First-principles data

Q: What does r2SCAN give for layered hexagonal phase of AlN containing magnesium at 16.7% and zirconium at 16.7% of the cation sites, constrained to stay flat (pinned to the wurtzite polymorph's (0001) surface mesh, biaxial in-plane strain of +1%, cation disorder from a single Al₃₂Mg₈Zr₈N₄₈ SQS) (remark: not checked against measurements)?
A: The a-axis length is 3.279 Å and the c-axis lattice constant is 4.506 Å.

Q: What does r2SCAN+rVV10 give for perovskite SrTiO3 with 6 Ca for Sr and 6 Hf for Ti in 8 formula units (one quasi-random cell, stress-free, space group P1, pseudocubic axes a ≤ b ≤ c) (remark: not checked against measurements)?
A: The unit-cell dimension a is 3.954 Å, the lattice parameter b is 3.960 Å, the c lattice parameter is 3.985 Å and the cell volume per formula unit is 62.37 Å³.

Task: estimate the r2SCAN+rVV10 result for wurtzite ZnO co-doped with Na (25% of cation sites) and Al (25% of cation sites) (fully relaxed, single Zn₂₄Na₁₂Al₁₂O₄₈ SQS) (remark: not checked against measurements).
Answer: a-axis length 3.268 Å and c-axis lattice constant 5.157 Å

Q: What does LDA give for (Ga, Li)-codoped rock-salt MgO (2 Ga and 2 Li replacing Mg, 16 formula units) (most stable configuration found, fully relaxed, P4/mmm symmetry, pseudocubic a ≤ b ≤ c) (remark: not checked against measurements)?
A: The unit-cell dimension a is 4.137 Å, the lattice parameter b is 4.152 Å, the c lattice parameter is 4.152 Å and the cell volume per formula unit is 17.83 Å³.

Task: estimate the PBEsol result for Eu-doped polar orthorhombic HfO₂ (Pca2₁) with Eu on 18.8% of cation sites and charge-compensating vacancies on 4.69% of O sites (fully relaxed, single Hf₂₆Eu₆O₆₁ SQS) (remark: not checked against measurements; the polar phase is strongly distorted; a more distorted form of the stress-free polar phase is lower).
Answer: a-axis length 5.227 Å, lattice constant b 5.125 Å and c-axis lattice constant 5.150 Å

Task: estimate the PBEsol result for perovskite KNbO3 ((110) film at +2% biaxial strain, space group P1, pseudocubic axes a ≤ b) (remark: not checked against measurements; functionals give different space groups; one mode may be slightly unstable).
Answer: unit-cell dimension a 4.013 Å, lattice parameter b 4.025 Å, c lattice parameter 4.085 Å, cell volume per formula unit 65.94 Å³, avg. ∠M–X–M (X = anion linking MX₆ octahedra) 170.5 deg and maximum angular distortion of the unit cell from 90° 1.9 deg

Task: estimate the PBEsol result for a rutile TiO₂ supercell (16 formula units) with 2 Sc and 1 Mo substituting for Ti atoms (minimum-energy configuration among those examined, no residual stress, sp. gr. Cm, rutile parent-cell axes (a ≤ b)) (remark: not checked against measurements; the rutile cell can't hold a distortion that may lower it; functionals give different space groups).
Answer: unit-cell dimension a 4.625 Å, lattice parameter b 4.626 Å, c lattice parameter 2.973 Å, cell volume per formula unit 31.81 Å³ and maximum angular distortion of the unit cell from 90° 0.3 deg

Q: What does HSE06 give for Al/V co-substituted Pca2₁ ZrO₂ (Al on 3.12% of cation sites, V on 3.12% of cation sites) (fully relaxed, single Zr₃₀AlVO₆₄ SQS) (remark: not checked against measurements)?
A: The a-axis length is 5.295 Å, the lattice constant b is 5.038 Å and the c-axis lattice constant is 5.070 Å.

Task: estimate the r2SCAN+rVV10 result for layered hexagonal phase of AlN containing zinc at 16.7% and silicon at 16.7% of the cation sites, constrained to stay flat (pinned to the wurtzite polymorph's (0001) surface mesh, biaxial in-plane strain of +3%, cation disorder from a single Al₃₂Zn₈Si₈N₄₈ SQS) (remark: not checked against measurements).
Answer: a-axis length 3.191 Å and c-axis lattice constant 4.354 Å

Q: What does RPBE give for Al₃Sc (space group Pm3̄m, no. 221) (L12 structure, under a constant hydrostatic tension of 2 GPa)?
A: The unit cell dimension a is 4.171 Å.
When Al3Sc (L12 ordered cubic, Pm-3m) at ambient pressure is measured, a = 4.103 Å (300 K).

Q: What does r2SCAN+rVV10 give for rutile TiO₂ with 1 Bi_Ti and 1 H_i per 16-f.u. cell (minimum-energy configuration among those examined, no residual stress, sp. gr. P1, rutile parent-cell axes (a ≤ b)) (remark: not checked against measurements; the rutile cell can't hold a distortion that may lower it)?
A: The unit-cell dimension a is 4.596 Å, the lattice parameter b is 4.675 Å, the c lattice parameter is 2.998 Å, the cell volume per formula unit is 32.21 Å³ and the maximum angular distortion of the unit cell from 90° is 1.0 deg.

Task: estimate the LDA result for (Nd, Al) co-substituted perovskite CaTiO₃ (2 Nd on Ca sites and 2 Al on Ti sites per 8 formula units) (single SQS, zero stress, space group Pm, pseudocubic axes a ≤ b ≤ c) (remark: not checked against measurements).
Answer: unit-cell dimension a 3.756 Å, lattice parameter b 3.763 Å, c lattice parameter 3.766 Å and cell volume per formula unit 53.22 Å³

Q: What does PBEsol give for (Al, Li)-codoped rock-salt MgO (1 Al and 1 Li replacing Mg, 16 formula units) (most stable configuration found, fully relaxed, I4/mmm symmetry, pseudocubic a ≤ b ≤ c) (remark: not checked against measurements)?
A: The unit-cell dimension a is 4.185 Å, the lattice parameter b is 4.185 Å, the c lattice parameter is 4.198 Å and the cell volume per formula unit is 18.38 Å³.

Q: What does r2SCAN+rVV10 give for TiO₂:Al (rutile, 2 Al_Ti + 1 V_O in 8 f.u.) (most stable configuration found, (101)-oriented film at 50% of the strain needed to lattice-match SnO₂, P1 symmetry, axes of the ideal rutile cell) (remark: not checked against measurements; the film keeps a shear from its dopants' order)?
A: The unit-cell dimension a is 4.618 Å, the lattice parameter b is 4.641 Å and the c lattice parameter is 2.937 Å.

Task: estimate the RPBE result for Lu₂Au₂In (space group P4/mbm, no. 127) (remark: the lattice has imaginary phonons at 295 K in one or more functionals).
Answer: unit cell dimension a 7.9516 Å and c lattice constant 3.7135 Å

Task: estimate the LDA result for P-substituted anatase TiO₂ with 4 of the Ti atoms replaced and 1 removed in every 16 formula units (relaxed to zero stress, lowest-energy configuration sampled, SG P1, axes as in ideal anatase, a ≤ b) (remark: not checked against measurements).
Answer: unit-cell dimension a 3.719 Å, lattice parameter b 3.956 Å, c lattice parameter 9.549 Å, cell volume per formula unit 35.12 Å³ and maximum angular distortion of the unit cell from 90° 0.7 deg

Task: estimate the LDA result for calcium-doped ZnS, hexagonal BN-like polymorph with planarity enforced, 25% cation-site doping (fully relaxed, single Zn₃₆Ca₁₂S₄₈ SQS) (remark: not checked against measurements).
Answer: a-axis length 4.097 Å and c-axis lattice constant 5.520 Å

Task: estimate the r2SCAN result for rock salt Al0.67Sc0.33N with As on 4.17% of the anion sites (stress-free, one quasi-random Al32Sc16N46As2 cell) (remark: not checked against measurements).
Answer: a-axis length 4.296 Å

Q: What does PBEsol give for zinc blende AlN with Be on 25% of the cation sites and Hf on 25% of the cation sites (stress-free, one quasi-random Al24Be12Hf12N48 cell) (remark: not checked against measurements)?
A: The a-axis length is 4.427 Å.

Task: estimate the PBEsol result for zinc blende BeO doped with 50% Mg on the cation sites (fully relaxed, single Be₂₄Mg₂₄O₄₈ SQS) (remark: not checked against measurements).
Answer: a-axis length 4.186 Å

Q: What does r2SCAN give for zinc blende AlN with B on 12.5% of the cation sites and Gd on 12.5% of the cation sites (stress-free, one quasi-random Al36B6Gd6N48 cell) (remark: not checked against measurements)?
A: The a-axis length is 4.425 Å.

Q: What does r2SCAN give for (Zn, Sn)-codoped AlN in the rocksalt structure (4.17% and 4.17% of cation sites, respectively) (fully relaxed, single Al₄₄Zn₂Sn₂N₄₈ SQS) (remark: not checked against measurements)?
A: The a-axis length is 4.081 Å.

Task: estimate the LDA result for layered hexagonal phase of AlN containing zinc at 16.7% and hafnium at 16.7% of the cation sites, constrained to stay flat (pinned to the wurtzite polymorph's (0001) surface mesh, biaxial in-plane strain of -1%, cation disorder from a single Al₃₂Zn₈Hf₈N₄₈ SQS) (remark: not checked against measurements).
Answer: a-axis length 3.161 Å and c-axis lattice constant 4.616 Å

Task: estimate the r2SCAN+rVV10 result for (Sr, Si)-codoped AlN in the rocksalt structure (4.17% and 4.17% of cation sites, respectively) (fully relaxed, single Al₄₄Sr₂Si₂N₄₈ SQS) (remark: not checked against measurements).
Answer: a-axis length 4.094 Å